DFT results

Calculations on HgCdTe2 (P-4m2) with r²SCAN+rVV10 yield a V/N of 35 A^3/atom.
Calculations on GaZn$_{3}$Li (Cmcm) with r²SCAN+rVV10 yield a V/N of 15 A^3/atom.
With r2SCAN meta-GGA, we obtain for SnCuNd$_{2}$O$_{6}$ (P2$_{1}$/m) a V/N of 13 A^3/atom.
With r2SCAN meta-GGA, we obtain for BaPt2S3 (P41212) a V/N of 24 A^3/atom. Experiment gives it a volume of 23.55 Å³/atom (diffraction).